DFT results

Ca$_{3}$Sr$_{5}$Si$_{4}$ (Pm), Sc at the Sr position (ScSr) (site 3 of 5), 1 in 10 | r2SCAN | lattice constant a: 7.932 Å | lattice constant b: 4.939 Å | lattice constant c: 9.269 Å | mean distance from the doped site to its 11 nearest neighbours: 3.545 Å | change in volume per atom: -2.558 %
Zn$_{8}$S$_{3}$Se$_{4}$Te (Pm), Cl at the S position (ClS) (site 1 of 3), 1 in 6 | r2SCAN | lattice constant a: 6.924 Å | lattice constant b: 4.015 Å | lattice constant c: 13.08 Å | mean distance from the doped site to its 4 nearest neighbours: 2.603 Å | change in volume per atom: 2.272 %
ZrPtS3Se (P3m1), Cl substituting for S (site 3 of 3), 1 in 12 | r2SCAN+D3(BJ) | lattice constant a: 3.628 Å | lattice constant c: 11.29 Å | mean distance from the doped site to its 3 nearest neighbours: 2.670 Å | change in volume per atom: 0.153 %
NiPdCo$_{2}$ (P$\bar{6}$m2) | PBEsol | lattice constant a: 2.562 Å | lattice constant c: 8.214 Å | density: 10.07 g/cm³ | mean distance to the nearest neighbour: 2.468 Å | shortest distance between two atoms: 2.436 Å
WLuO$_{4}$Cl (P$\bar{1}$) | PBEsol | lattice constant a: 6.029 Å | lattice constant b: 6.699 Å | lattice constant c: 6.731 Å; vs measured: a = 5.929, c = 6.844 Å (single crystal, single-crystal X-ray diffraction, on the paper's own axes)
Mg3Rh2PdIn3 (P-62m), Co substituting for Rh, 1 in 6 | r2SCAN | lattice constant a: 7.552 Å | lattice constant c: 3.224 Å | mean distance from the doped site to its 11 nearest neighbours: 2.881 Å | change in volume per atom: 0.034 %
Al$_{3}$Pd$_{4}$Y (R$\bar{3}$m), Ga at the Al position (GaAl) (7-fold site), 1 in 12 | r2SCAN | lattice constant a: 4.282 Å | lattice constant c: 25.20 Å | mean distance from the doped site to its 7 nearest neighbours: 2.663 Å | change in volume per atom: -0.002 %
AuLi$_{7}$N$_{2}$ (Cmmm) | r2SCAN | lattice constant a: 6.385 Å | lattice constant b: 10.41 Å | lattice constant c: 3.836 Å